{"formula": "Y3Sc2Al3O12", "sg": "Ia-3d", "xc": "DD-r2SCANH with spin-orbit coupling", "energy by which the lowest direct gap exceeds the band gap with the DD-r2SCANH functional [eV]": 0.00}
{"formula": "tetragonal KBiTi2O6", "sg": "P4mm", "experiment": "K0.5Bi0.5TiO3 (alloy, P4mm): optical gap 3.01 eV (ceramic, direct-gap Tauc plot, UV-visible Tauc plot)", "xc": "HSE06", "calculated lowest direct bandgap [eV]": 3.91}
{"formula": "NiAs-type BaO", "sg": "P63/mmc", "experiment": "BaO (rocksalt, Fm-3m): band gap 4.0 eV", "xc": "HSEsol", "calculated band gap [eV]": 3.54}
{"formula": "Eu2Zn2As3", "sg": "C2/m", "xc": "PBE", "calculated band gap [eV]": 0.00}
{"formula": "KPtGe2", "sg": "R-3m", "xc": "r2SCAN+rVV10", "calculated density [g/cm³]": 6.69, "signed distance to the hull of all other phases (positive above) [meV/atom]": 38, "cohesive energy [eV/atom]": 4.13, "N(E_F) [per eV per atom]": 0.40}
{"formula": "tetragonal potassium tetrafluoroaluminate", "sg": "P4/mbm", "xc": "PBE", "calculated density [g/cm³]": 2.85, "signed distance to the hull of all other phases (positive above) [meV/atom]": 14, "cohesive energy [eV/atom]": 4.83}
{"formula": "PrMn2Si2", "sg": "I4/mmm", "xc": "r2SCAN", "remark": "4f moments left out", "site magnetic moment (max.) [Bohr magnetons]": 3.46, "spontaneous magnetization [T]": 0.00, "magnitude of the spin polarization at the Fermi level [%]": 0.0, "energy of the lowest non-ferromagnetic order relative to the ferromagnetic state [meV per magnetic atom]": -89}
{"formula": "CsCrF3", "sg": "C2/c", "xc": "r2SCAN+U", "calculated density [g/cm³]": 4.11, "signed distance to the hull of all other phases (positive above) [meV/atom]": 92}
{"formula": "Hf3Zr3N", "sg": "R-3", "xc": "PBEsol", "E_f [eV/atom]": -0.58}
{"formula": "TlCdCrF5", "sg": "Pmmm", "xc": "r2SCAN+U", "E_f [eV/atom]": -2.36}
{"formula": "LiAl(SO4)2", "sg": "P-4", "xc": "r2SCAN", "calculated density [g/cm³]": 2.14, "signed distance to the hull of all other phases (positive above) [meV/atom]": 57, "cohesive energy [eV/atom]": 4.78}
{"formula": "Li2CdSiO4", "sg": "Pmn21", "experiment": "Li2CdSiO4 (Pnma): volume 11.11 Å³/atom (diffraction)", "xc": "r2SCAN", "atomic volume [Å³ per atom]": 10.9}
{"formula": "RbCdF3", "sg": "Pm-3m", "xc": "HSE06", "calculated lowest direct bandgap [eV]": 7.11}
{"formula": "YbOsIrB2", "sg": "C2/c", "xc": "r2SCAN", "calculated density [g/cm³]": 13.18, "cohesive energy [eV/atom]": 6.57, "N(E_F) [per eV per atom]": 1.01}
{"formula": "Ba3GeCl2", "sg": "Fddd", "case": "non-spin-polarized", "xc": "HSEsol", "atomic volume [Å³ per atom]": 35.9}
{"formula": "ScPd4In3", "sg": "P4/mmm", "case": "no spin", "xc": "PBE", "E_f [eV/atom]": -0.65}
{"formula": "fluorite CdF2", "sg": "Fm-3m", "xc": "PBE", "net magnetization [μ_B/atom]": 0.00}
{"formula": "chromium(II) chloride (CrCl2)", "sg": "Pnnm", "xc": "r2SCAN+U+rVV10", "net magnetization [μ_B/atom]": 0.00}
{"formula": "YRu2", "sg": "Fd-3m", "case": "(111) surface, terminated at a different atomic plane", "xc": "r2SCAN", "specific surface energy [J/m²]": 1.98}
{"formula": "Sc3Co4Al", "sg": "P4/mmm", "xc": "r2SCAN", "E_f [eV/atom]": -0.32}
{"formula": "Na5Co2S4Br", "sg": "I4mm", "xc": "r2SCAN", "calculated density [g/cm³]": 2.86, "signed distance to the hull of all other phases (positive above) [meV/atom]": -5, "cohesive energy [eV/atom]": 3.46}
{"formula": "PdGeS", "sg": "Pca21", "xc": "r2SCAN+rVV10", "calculated density [g/cm³]": 6.85, "signed distance to the hull of all other phases (positive above) [meV/atom]": -43, "cohesive energy [eV/atom]": 4.37}
{"formula": "TaVSi", "sg": "P4/nmm", "xc": "r2SCAN", "calculated band gap [eV]": 0.00}
{"formula": "Sr2SiS4", "sg": "Ama2", "xc": "r2SCAN", "static dielectric constant": 10.4}
{"formula": "RbFe2Br7", "sg": "C2", "xc": "r2SCAN+rVV10", "net magnetization [μ_B/atom]": 0.00}
{"formula": "brannerite-type cobalt metavanadate", "xc": "r2SCAN+U", "E_f [eV/atom]": -2.12}
{"formula": "β-BaCu4S3", "xc": "r2SCAN", "E_f [eV/atom]": -0.79}
{"formula": "Rh4CdSbAs2", "sg": "P4/mmm", "xc": "PBE", "calculated band gap [eV]": 0.00}
{"formula": "LiCuCoF6", "sg": "Pc", "xc": "r2SCAN", "calculated density [g/cm³]": 4.25, "cohesive energy [eV/atom]": 4.01}
{"formula": "KMnH3", "sg": "Pm-3m", "xc": "r2SCAN", "atomic volume [Å³ per atom]": 12.3}
{"formula": "NbS2Cl2", "sg": "C2/m", "xc": "evGW0 from PBE", "smallest direct gap from eigenvalue self-consistent GW0 [eV]": 2.88}
{"formula": "SrGa2Te4", "sg": "I422", "experiment": "SrGa2Te4 (I4/mcm): band gap 0.93 eV (powder, 295 K, diffuse reflectance)", "xc": "HSE06", "calculated lowest direct bandgap [eV]": 1.37}